## TiS$_{3}$ (P2$_{1}$/m), Rh atom occupying a Ti lattice site (Rh$_{Ti}$), 1 in 8
MS1 results
calculated largest gap near E$_{F}$: 0.725 eV
calculated highest occupied to lowest unoccupied eigenvalue gap: 0.000 eV
experimental value: undoped TiS3 (P21/m): band gap = 1.3 eV

## MgC$_{2}$ (P4$_{2}$/mnm), Te atom occupying a Mg lattice site (Te$_{Mg}$), 6.25% Te
r2SCAN results
calculated largest gap near E$_{F}$: 1.216 eV
calculated highest occupied to lowest unoccupied eigenvalue gap: 1.216 eV

## GaSe (P-6m2), Be substituting for Se (site 1 of 2), 1 in 16
BEEF-vdW results
calculated largest gap near E$_{F}$: 0.374 eV
calculated highest occupied to lowest unoccupied eigenvalue gap: 0.000 eV
experimental value: undoped GaSe (P-6m2): band gap = 2.0 eV (300 K)

## Al$_{2}$CS (I$\bar{4}$2d), As atom occupying a S lattice site (As$_{S}$), 1 in 10
HSE06 results
calculated largest gap near E$_{F}$: 1.309 eV
calculated highest occupied to lowest unoccupied eigenvalue gap: 0.593 eV
total spin magnetic moment of the cell: 1 μ_B
largest atomic spin magnetic moment: 0.320 μ_B